Calculated properties

formula & space group & system & experiment & theory & result \\
\hline
monoclinic HfO$_2$ & - & - & - & DD-RSH-CAM with spin-orbit coupling & computed DD-RSH-CAM E$_g$(min. direct) − E$_g$(fundamental) 0.08 eV \\
Cd$_2$Ir$_2$O$_7$ & Fd-3m & - & - & r2SCAN+rVV10 & mean atomic volume 11.7 Å³ per atom \\
Ta$_2$VSe$_2$S$_4$ & Cm & - & - & r2SCAN+rVV10 & max. atomic moment 1.45 Bohr magnetons; saturation magnetisation μ_0M_s 0.00 T; energy of the lowest non-ferromagnetic order relative to the ferromagnetic state -33 meV per magnetic atom \\
Mg3Pd2Ga9 & Immm & (001) surface & - & r2SCAN+rVV10 & vacuum work function 4.08 eV \\
Sr$_{32}$TiV$_7$N$_{32}$ & P1 & - & - & DFT (r2SCAN) & D$_{calc}$ 4.53 g/cm^3; energy above the lowest-energy combination of other phases 17 meV per atom; cohesion energy 4.56 eV atom⁻¹ \\
baddeleyite-type TaON & - & - & smallest direct gap = 2.67 eV (powder, optical) & evGW0 from r2SCAN & smallest direct gap from eigenvalue self-consistent GW0 3.36 eV \\
LaNi$_4$Cu & P-6m2 & - & - & DFT (r2SCAN) & rigidity modulus 59 GPa; Young's modulus 156 GPa \\
BaAg2SnS4 & I222 & - & - & an optimally tuned hybrid (PBE-based, with a spin-orbit correction) & computed optimally tuned hybrid-functional separation between the lowest direct gap and the fundamental gap 0.57 eV \\
β-DyAl$_3$ & R-3m & - & - & DFT (r2SCAN) & ΔE$_f$ -0.47 eV atom⁻¹ \\
Cu2SiSe2S & Cmc21 & - & - & r2SCANh & ΔE$_f$ -0.46 eV atom⁻¹ \\
CaNi$_7$O$_{12}$ & Im-3 & - & - & DFT (r2SCAN) & computed E$_g$ 0.00 eV \\
Lu$_5$Te$_7$ & C2/m & - & - & DFT (r2SCAN) & ΔE$_f$ -1.46 eV atom⁻¹ \\
wurtsalt ZnZrN$_2$ & P3m1 & - & - & r2SCAN+rVV10 & rigidity modulus 89 GPa; Young's modulus 231 GPa \\
ScNi$_5$ & P6/mmm & (21-31) face & - & DFT (r2SCAN) & surface energy σ 2.23 J m⁻² \\
MgGeP$_2$ & I-42d & Rh$_\text{Ge}$ center & - & the study of a defect (r2SCAN, against HSE06's band edges) & defect formation energy at mid-gap under the most favorable growth conditions 3.11 eV \\
wurtzite-derived Mg$_2$PN$_3$ & - & - & volume = 10.87 Å³/atom (diffraction) & r2SCAN+rVV10 & mean atomic volume 10.7 Å³ per atom \\
Sr$_3$B$_2$N$_4$ & Pm-3m & - & - & r2SCAN+rVV10 & ΔE$_f$ -1.32 eV atom⁻¹ \\
ZrSn$_2$ & Fddd & (010) face & - & DFT (r2SCAN) & vacuum work function 4.42 eV \\
DyTiSi & P4/nmm & - & - & DFT (r2SCAN) & rigidity modulus 59 GPa; Young's modulus 147 GPa \\
LiNb2O5 & Cmcm & - & - & DFT (r2SCAN) & net magnetic moment μ 0.00 μ_B/atom \\
Sc$_3$PdCu$_8$ & P3m1 & - & - & DFT (r2SCAN) & D$_{calc}$ 7.35 g/cm^3; energy above the lowest-energy combination of other phases 22 meV per atom; cohesion energy 4.24 eV atom⁻¹; density of states at the Fermi level 0.62 per eV per atom \\
Li$_5$SbO$_5$ & C2/m & - & - & r2SCAN+rVV10 & computed E$_g$ 3.88 eV \\
TlBaAg$_2$Te$_4$ & I4mm & (105) face & - & DFT (r2SCAN) & surface energy σ 0.30 J m⁻² \\
Be15FeO16 & Cm & (010) surface & - & DFT (r2SCAN) & surface energy σ 2.55 J m⁻² \\